First-principles data

With HISS, we obtain for Zr2MoAg in P4/mmm a computed band gap of 0.00 eV.
With BLYP, we obtain for TiPtPdZn in I-4m2 (on the lattice of ScPtPdZn) a computed band gap of 0.00 eV.
With HSE, we obtain for EuNiGe3 in I4mm a computed band gap of 0.00 eV. In the lab, it shows a band gap of 0 eV (metallic, no gap).
With HSE, we obtain for Ti2WPd in P4/mmm a computed band gap of 0.00 eV.
Calculations on NbNiSi in Imma with HSE yield a computed band gap of 0.00 eV.
With DFT-LDA, we obtain for CoSi in C2/m (at the lattice parameters of PtSi) a computed band gap of 0.00 eV.
With HISS, we obtain for antiperovskite Cr3PtN a computed band gap of 0.00 eV.
With AM05, we obtain for MgO2 in Pa-3 (+3% uniaxial strain along [001]) a computed band gap of 3.82 eV. Experiment gives MgO2 (Pa-3) an optical gap of 4.41 eV (nanostructure, UV-Vis absorption).
Calculations on Ca2Sc3GaTe8 in Pm with rSCAN yield a computed band gap of 1.01 eV.
With HSE, we obtain for Nb3Au2 in I4/mmm (-2.4% (001) biaxial strain) a computed band gap of 0.00 eV.
Calculations on HgGeTe in P3m1 with HSE yield a computed band gap of 0.00 eV.
Calculations on Ca2Sb in P4/nmm with optB88-vdW yield a computed band gap of 0.00 eV.